Calculated properties

With GGA-PBEsol, we obtain for rhombohedral GeTe (at p = 6 GPa) a V/N of 24 Å3/atom. As measured, GeTe (Fm-3m) at ambient pressure has a volume of 27.27 Å³/atom (diffraction).

Calculations on NiAl₂ (space group I4/mmm) with GGA-PBEsol yield a V/N of 13 Å3/atom.

Calculations on NaCl-type NaI (-4.5% [111] uniaxial strain) with GGA-PBEsol yield a theoretical band gap of 3.4 eV. In experiments on unstrained NaI (rock salt, Fm-3m), the band gap is 5.9 eV (mostly low-temperature values).

With GGA-PBE, we obtain for ordered BaHfSe₁.₅Te₁.₅ (space group P6̄m2) (at p = 3 GPa) a V/N of 30 Å3/atom.

With GGA-PBEsol, we obtain for Ta (space group Im-3m) a C44 of 86.33 GPa. Experiment gives it a C44 of 81.8 GPa (bcc, single crystal, 300 K, adiabatic).

Calculations on HfTiZr2O8 (space group P-42m) with GGA-PBEsol yield a V/N of 11 Å3/atom.

Calculations on LiCu₂ (space group I4/mmm) with vdW-DF-C09 (remark: doubtful) yield an avg. Fermi velocity v_F of 8.060 10⁵ m/s.

Calculations on ordered Ge₀.₅Sn₀.₅F₂ (space group P4/nmm) with DFT-LDA yield a harmonic average of the effective mass of holes over crystal directions of 1.637 m_0.

With GGA-PBEsol, we obtain for PbSnO₃ (space group P4mm) a CBM effective mass of 0.25 m_0.

Calculations on ordered Si₀.₅Ge₂.₅P₄ (space group Pm) (at p = 4 GPa) with r²SCAN yield a lattice constant a of 9.610 angstrom, a length of lattice vector b of 3.689 angstrom, a c-axis length of 9.645 angstrom, a D_calc of 3.539 g/cm³, an avg. NN distance r_NN of 2.266 angstrom and a shortest Si–neighbor distance in the first coordination shell of 2.181 angstrom.

With GGA-PBE, we obtain for Ga3SbPAs (space group P3m1) a V/N of 25 Å3/atom.

With WC, we obtain for Na6PBi (space group P-6m2) (+2.25% biaxial strain in the (0001) plane) a lowest optical-branch frequency at the BZ center (negative for an imaginary mode) of 54.58 1/cm.

With r²SCAN, we obtain for GaAlNAs (space group R3m) (-1% [0001] uniaxial strain) a D(E) averaged from about 0.2 eV below to about 0.2 eV above E_F of 0.114 states/eV per atom.

Calculations on Zn2SbBr (space group P3m1) with rev-vdW-DF2 yield a D(E) averaged from about 0.2 eV below to about 0.2 eV above E_F of 0.160 states/eV per atom.

Calculations on a two-dimensional crystal of MoReS₃Se (uniaxial ε = -0.75% along the shortest lattice translation) with GGA-PBEsol yield a theoretical band gap of 0.0 eV.

With PET-OMat-S (machine-learned potential), we obtain for AlCu (space group R3̄m) (+1.2% [0001] uniaxial strain) a V/N of 14 Å3/atom. As measured, unstrained AlCu (C2/m) has a volume of 14.03 Å³/atom (diffraction).

With RPBE, we obtain for PbRuO₃ (space group Pm3̄m) an electronic density of states at the Fermi level N(E_F) of 0.437 states/eV per atom, a spin polarization P close to the Fermi level of -13.31 % and a highest spin magnetic moment among all atomic sites of 1.288 μ_B.

Calculations on ordered Ta₀.₅Nb₀.₅ (space group Pm3̄m) with GGA-PBE yield a V/N of 18 Å3/atom.

Calculations on Mo₄Te₃ (space group R3̄m) with PBE+D3(BJ) yield a D(E) averaged from about 0.2 eV below to about 0.2 eV above E_F of 0.793 states/eV per atom.

Calculations on NbTi₂Si₆ (space group C222) (+1.5% [010] uniaxial strain) with GGA-PBE yield a V/N of 15 Å3/atom.

Calculations on GeZrO₄ (space group P4̄m2) (at the lattice parameters of HfZrO₄) with GGA-PBEsol yield an avg. NN distance r_NN of 1.999 angstrom and an average of the 4 shortest interatomic distances from the Ge site of 1.979 angstrom.

Calculations on LaTe (space group P6₃/mmc) (at the lattice parameters of YTe) with GGA-PBE yield a D(E) averaged from about 0.2 eV below to about 0.2 eV above E_F of 0.624 states/eV per atom.

With GGA-PBE, we obtain for LuTaO4 (space group P-4m2) (remark: doubtful) a CBM effective mass of 0.70 m_0.

Calculations on Co (space group Fd-3m) with PET-OMat-S (machine-learned potential) yield a shear modulus (VRH average) of 77.56 GPa, a VRH-averaged elastic modulus E of 202.4 GPa, an energy relative to hcp of 205.9 meV/atom, a ν_H of 0.305, a longitudinal acoustic velocity (polycrystalline average) of 5.674 km s⁻¹ and a transverse elastic wave velocity in the polycrystal of 3.006 km s⁻¹. In the lab, Co (P63/mmc) shows a shear modulus of 76.532 GPa, a Poisson's ratio of 0.32 (single crystal, Voigt-Reuss average of measured single-crystal constants), a longitudinal speed of sound of 5.73 km/s (298 K) and a transverse speed of sound of 3.049 km/s (298 K). In the lab, Co (α (hcp), P63/mmc) shows a Young's modulus of 210 GPa.